Calculated properties

crystal & space group & method & cell volume per atom [Å^3/atom] & measured \\
\hline
hexagonal Li$_8$GeO$_6$ & P6$_3$cm, hexagonal & LDA & 8.8 & volume = 9.37 Å³/atom (diffraction) \\